crystal & symmetry & expt. & functional & volume [Å³/atom] \\
\hline
VF5 & R3c & VF5 (Pnma): volume = 14.16 Å³/atom (diffraction) & r2SCAN+rVV10 & 22.3 \\
BaSr2Fe2N4 & Immm & - & r²SCAN & 18.7 \\
Ag24GaSi7O32 & R3 & - & r²SCAN & 13.1 \\
BaScHf3Ta2Sb3S18 & P321 & - & r²SCAN & 29.7 \\
CsCuNpSe2S & Cmcm & - & r²SCAN & 28.3 \\
Sr2CaF6 & P-3m1 & - & r2SCAN+rVV10 & 15.1 \\
OsIr & P-3m1 & - & r²SCAN & 14.1 \\
RbIn31 & I4/mmm & - & r²SCAN & 27.2 \\
KSrPtRuO6 & P21/m & - & r²SCAN & 14.8 \\
Al6HfTcSi16O42(O2)3 & P1 & - & r2SCAN+rVV10 & 12.2 \\
PbZn2(PO4)2 & P21/c & - & r²SCAN & 14.0 \\
LiMg4AlV4O10 & P21/m & - & r2SCAN+U & 9.4 \\
Mg2ZnO3 & C2/m & - & r²SCAN & 9.4 \\
Ba2ScIr2O2 & I4/mmm & - & r²SCAN & 19.6 \\
CsHf12B27 & P-3m1 & - & r²SCAN & 12.6 \\
TaC & P63/mmc & TaC (Fm-3m): volume = 11.04 Å³/atom (diffraction) & r²SCAN & 11.7 \\
Y3Zr7Pt7Au3Pb7Sn3 & R3m & - & r2SCAN+rVV10 & 23.0 \\
HfB2O5 & Pbcn & - & r²SCAN & 11.5 \\
V2O5 & I-4 & V2O5 (Pmmn): volume = 12.91 Å³/atom (diffraction) & r2SCAN+U & 11.6 \\
Ti2MoAl & Pmma & - & r²SCAN & 16.1 \\
MgZrO3 & R-3 & - & r²SCAN & 11.6 \\
OsZnSi & Fdd2 & - & r²SCAN & 13.1 \\
HgAl2Se2 & P-6m2 & - & r2SCAN+rVV10 & 26.7 \\
CdPa2O6 & P-31m & - & HSE06 & 15.3 \\